With PET-OMat-S (machine-learned potential), we obtain for In substituting for Au in L12 AuCu3 (Pm-3m) (1 in 8) a substitution energy of 0.39 eV.
Calculations on a (001)-oriented Zr2Ag4Zn3 surface (#69) (thickness t = 20.1 Å) with HSE06 yield an E_vac − EF of 4.49 eV.
Calculations on a (100)-oriented Zr2AuGe2 surface (#127) (thickness t = 6.8 Å) with HISS yield a computed bandgap energy of 0.00 eV.
With HSE06, we obtain for a (001)-oriented CaZnO2 surface (#62) (thickness t = 5.3 Å) an IP of 6.60 eV.
Calculations on a Pb_i[0] center in PbGe2F6 (#12) (36-atom supercell) with DSH yield a computed HOMO-LUMO gap of 2.362 eV.
Calculations on a Se_O center (4-fold site) in CaTiO3 (#74) (site fraction 1/24) with r2SCAN (remark: doubtful) yield a b of 7.766 angstrom and a relative change in volume per atom of 5.509 %.
With r2SCAN, we obtain for a (10-10)-oriented Zr3RuZn2 surface (#164) (thickness t = 12.0 Å) a γ_surf of 1.78 J m⁻².
With HSE06, we obtain for InAl3As4 (#25) a computed bandgap energy of 1.99 eV.
Calculations on LaZnAl (P4/nmm) with HSE06 yield a N(E) within ~0.4 eV of EF of 0.630 states/eV per atom.
Calculations on a (010)-oriented Sr2SbSnP surface (#11) (thickness t = 13.2 Å) with HSE06 yield an EA of 3.31 eV.
With HSE06+D3, we obtain for Zr2Se3Te (#9) a computed minimum direct band gap of 0.563 eV.
With SOGGA11-X, we obtain for a K_Ba center in Ba2NbIrO6 (#225) (site fraction 1/8) (remark: doubtful) a net spin magnetic moment per cell of 1 μB.
Calculations on a neutral O interstitial in hexagonal LaH3O3 (P63/m) (28-atom cell, from the pure elements) with r2SCAN+D4 (remark: doubtful: it includes the strain energy of another functional's geometry) yield a formation enthalpy of 0.62 eV.
Calculations on a (010)-oriented Zr5TiZn6 surface (#65) (thickness t = 6.9 Å) with PBEsol yield a γ_surf of 1.87 J m⁻².
Calculations on a P_Bi center (3-fold site) in Bi2TeO5 (#39) (site fraction 1/8) with DD-r2SCANH yield a computed widest gap in the density of states around EF of 2.949 eV and a computed HOMO-LUMO gap of 2.949 eV. Experimentally, undoped Bi2TeO5 (Aem2) has a band gap of 3.21 eV.
Calculations on a Ru_Nb center in tetragonal KNbO3 (site fraction 1/8) with r2SCAN (remark: doubtful: differences from other cells or methods may come from unequal k-meshes, smearings or other settings) yield a maximum local spin moment of 1.543 μB.
Calculations on a (100)-oriented InP surface (#136) (thickness t = 17.9 Å) with r2SCAN+D3(BJ)-ATM yield an IP of 5.51 eV. As measured, InP (F-43m) has an ionisation energy of 5.65 eV ((100) face, cleaned and annealed surface, UV photoemission).
Calculations on a (010)-oriented TiTaO4 surface (#13) (thickness t = 11.3 Å) with HSE06 (remark: doubtful: it includes the strain energy of another functional's geometry) yield a γ_surf of 1.28 J m⁻².
Calculations on the (010) surface of GaAlAsSb (Cm) (13.3 Å film) with PBEsol yield an E_vac − EF of 4.47 eV.
Calculations on Au7CdAg2 (#12) with r2SCAN yield a computed bandgap energy of 0.00 eV.
Calculations on the (001) surface of Cs2AgCl (Cmcm) (9.8 Å film) with PBEsol yield a γ_surf of 0.20 J m⁻².
Calculations on the (11-20) surface of LuLaO2 (R-3m) (8.4 Å film) with HSE06 (remark: doubtful: it includes the strain energy of another functional's geometry) yield a γ_surf of 1.38 J m⁻².
Calculations on Ru5Ni3 (#187) with r2SCAN yield a N(E) within ~0.4 eV of EF of 1.149 states/eV per atom.
With PBEsol, we obtain for the (11-20) surface of AgZn2Ga (R3m) (8.7 Å film) (remark: doubtful) a N(E) within ~0.2 eV of EF of 0.319 states/eV per atom.
With HSE06, we obtain for a V_O[0] center in SrFeO6I (#149) (27-atom supercell) (remark: not the ground state) a computed HOMO-LUMO gap of 2.714 eV.
With MACE-MPA-0 (machine-learned potential), we obtain for YRu2GeC (#63) a bulk modulus B of 165 GPa.
Calculations on a (11-20)-oriented CdZn3Se2Te2 surface (#156) (thickness t = 10.5 Å) with HISS yield a computed minimum direct band gap of 2.554 eV.
With HSE06, we obtain for a (110)-oriented vacancy-ordered double perovskite Rb2PdBr6 surface (#225) (thickness t = 10.9 Å) a mean nearest-neighbour (NN) spacing of 2.721 angstrom, a separation of the film's two opposite outermost atomic planes of 10.86 angstrom and a shortest nearest-neighbor distance of 2.458 angstrom.
Calculations on BaGeAs2 (#122) with PBEsol yield an elastic constant C44 of 13.67 GPa, a highest zone-center phonon frequency of the computed cell of 267.1 cm-1, a polycrystalline Poisson's ratio ν (Hill average) of 0.317, a longitudinal wave velocity of the polycrystalline aggregate of 3.536 km/s, a polycrystalline transverse sound velocity of 1.831 km/s and a Debye characteristic temperature from elastic data of 201.7 K.
Calculations on Fe2Co (#164) with PBEsol+DMFT yield a largest paramagnetic-state d-shell local moment at long times of 2.159 μB and a largest instantaneous d-shell magnetic moment of 2.527 μB.
With r2SCAN, we obtain for a (010)-oriented LaY2RhPd2Sn3 surface (#38) (thickness t = 6.5 Å) an E_vac − EF of 3.25 eV.
With HSE06, we obtain for LaNi2O4 (#88) a computed widest gap in the density of states around EF of 0.466 eV, a computed HOMO-LUMO gap of 0.032 eV and a maximum local spin moment of 0.516 μB.